| compound | space group | case | method | theoretical lowest direct band-gap energy E$_{dir}$ [eV] | experiment |
|---|---|---|---|---|---|
| As1 O6 Sb1 U1 | - | 2D sheet, +1% biaxial strain in its plane | HISS | 4.617 | - |
| LaGaO$_{3}$ (lanthanum gallium oxide) | Imma | - | optB86b-vdW | 3.717 | LaGaO3 (Pnma): band gap 4.4 eV |